Calculated properties

According to HSEsol, CrCoPt6 (space group #99) (-1% biaxial strain in the (001) plane) has a net magnetization of 0.00 Bohr magnetons per atom. At the mBEEF level, MoTlOCl4 (space group #5) shows a net magnetization of 0.14 Bohr magnetons per atom. At the PBEsol level, Ti2CoPt2CuAl2 (space group #115) (+4.5% shear strain between [001] and [100]) (remark: not the ground state) shows a net magnetization of 0.23 Bohr magnetons per atom. According to r2SCAN, MnFeCo3Ni3 (space group #12) (on the lattice of MnFePd3Ni3) has a net magnetization of 1.83 Bohr magnetons per atom. At the HSE06 level, V2Ti2O7 (space group C2/m) shows a net magnetization of 0.36 Bohr magnetons per atom. At the MS1 level, L12 FePd3 (space group Pm-3m) (spins alternating (111) planes) shows a net magnetization of 0.00 Bohr magnetons per atom. When FePd3 (Pm-3m) is measured, the saturation moment per atom is 1.147 μB (experimental moment per unit cell). According to PBEsol, Fe6PtPdNi2 (space group P4mm) has a net magnetization of 1.82 Bohr magnetons per atom. At the OFR2 level, Mn2Fe3Ga3 (space group #47) shows a net magnetization of 1.50 Bohr magnetons per atom.